MS-PBEl run on Nb₄CoPt₃Ge₄ (Pm, no. 6) finished: average DOS within approximately ±0.4 eV of the Fermi level = 0.583 states/eV per atom
MACE-MPA-0 (machine-learned potential) run on InAl3P4 (Amm2), -1% biaxial strain in the (100) plane finished: strain-induced change in total energy = 2.414 meV atom⁻¹, average in-plane stress (tensile positive) = -1.752 GPa
HSE06 hybrid DFT run on TaPd (P4/mmm, no. 123) finished: c13 = 150.5 GPa, c33 = 366.0 GPa, c44 = 120.7 GPa, Poisson's ratio (Voigt–Reuss–Hill average) = 0.344, longitudinal sound speed in the polycrystalline material = 4.676 km s⁻¹, isotropic aggregate VS = 2.283 km s⁻¹
r2SCAN meta-GGA run on Cs₃Rb₂CuBiSb (R3m, no. 160), under an applied pressure of 6 GPa finished: average volume per atom = 34.1 Å3/atom
DFT (PBEsol) run on URhP₂ (P4/nmm, no. 129) finished: average DOS within approximately ±0.2 eV of the Fermi level = 1.183 states/eV per atom
HISS+SOC run on Mg2AgF5 (Cmcm), +2% biaxial strain in the (001) plane finished: theoretical band gap Eg = 5.26 eV
PET-OMAD-S+D3(BJ) (machine-learned potential) run on yttrium heptatantalate (P6̄c2, no. 188), ε_biax = +1.5% in the (0001) plane finished: average volume per atom = 12.3 Å3/atom
MS0 run on CdV₂S₆ (C2/m, no. 12) (remark: doubtful) finished: average DOS within approximately ±0.2 eV of the Fermi level = 0.276 states/eV per atom
HSE06 hybrid DFT run on Zr₃PtNiAgAl₃ (P6̄, no. 174) finished: average DOS within approximately ±0.2 eV of the Fermi level = 0.409 states/eV per atom, VRH shear modulus G = 62.03 GPa, Hill Young's modulus EH = 162.3 GPa, c11 = 209.1 GPa, c12 = 101.3 GPa, c13 = 117.5 GPa
r2SCAN meta-GGA run on BaRh₃Ge₂ (P6/mmm, no. 191) finished: average volume per atom = 18.3 Å3/atom
r²SCAN50 run on CaGa₄O₇ (C2/c, no. 15), +2.4% [100] uniaxial strain finished: theoretical band gap Eg = 7.85 eV
HSE12s run on K₂Te₅ (C2/m, no. 12) finished: theoretical band gap Eg = 0.78 eV
TM run on NbSnPtS₆ (P3m1, no. 156) finished: average DOS within approximately ±0.2 eV of the Fermi level = 0.269 states/eV per atom
r2SCAN meta-GGA run on CClN (I4mm) (remark: doubtful) finished: harmonic average of the effective mass of holes over crystal directions = 1.831 m₀
OFR2 run on Zr₃Ru₂Pt (P4/mmm, no. 123) finished: theoretical band gap Eg = 0.00 eV
DFT-LDA run on Cs4Cu2PBi (Amm2) finished: theoretical direct band gap = 1.034 eV
rev-vdW-DF2 run on Ge3Se2S (Amm2), +0.8% biaxial strain in the (001) plane finished: average DOS within approximately ±0.2 eV of the Fermi level = 0.070 states/eV per atom, strain-induced change in total energy = 0.497 meV atom⁻¹, average in-plane stress (tensile positive) = 0.539 GPa
LAK run on SnSeO₅ (C2/c, no. 15) finished: 50th-percentile optical transition energy = 9.698 eV
DFT (PBEsol) run on W₂Ru₅Co (Amm2, no. 38) finished: VRH shear modulus G = 180.8 GPa, Hill Young's modulus EH = 459.5 GPa, Poisson's ratio (Voigt–Reuss–Hill average) = 0.271, longitudinal sound speed in the polycrystalline material = 6.328 km s⁻¹, isotropic aggregate VS = 3.548 km s⁻¹, Debye temperature from elastic constants = 494.1 K
r²SCAN+D3(BJ) run on C₁₇H₁₅NO₄ (P1, no. 1), under an applied pressure of 6 GPa (remark: doubtful: the cell isn't fully relaxed) finished: average volume per atom = 7.5 Å3/atom; vs experiment: C17H15NO4 (P1) at ambient pressure: volume 10.02 Å³/atom (293 K, diffraction)
PET-OMat-S (machine-learned potential) run on MnFe5Ga4 (P4/mmm) finished: frequency of the lowest Γ-point optical mode (negative values denote imaginary frequencies) = 78.71 cm⁻¹
DFT (PBEsol) run on La₄AgAuGe₄ (Cm, no. 8), with the lattice vectors of La₄AgAuSi₄ finished: average DOS within approximately ±0.2 eV of the Fermi level = 0.708 states/eV per atom
HSE06+D3(BJ) run on C8H6N2O2Te4 (P-1) finished: average DOS within approximately ±0.4 eV of the Fermi level = 0.068 states/eV per atom
r2SCAN meta-GGA run on Y2FeO4 (I4/mmm), at 2 GPa finished: a = 3.717 Å, lattice constant c = 12.11 Å, crystal density = 5.908 g/cm^3, mean NN distance = 2.021 Å, shortest O–neighbor distance in the first coordination shell = 1.859 Å, maximum first-shell bond length around oxygen = 2.230 Å